Computed values

formula & case & functional & volume [Å³/atom] & lab value \\
\hline
wurtzite aluminium antimonide & ε$_{biax}$ = +1.5% in the (0001) plane & optB88-vdW & 31.0 & unstrained AlSb (F-43m): volume = 28.86 Å³/atom (diffraction) \\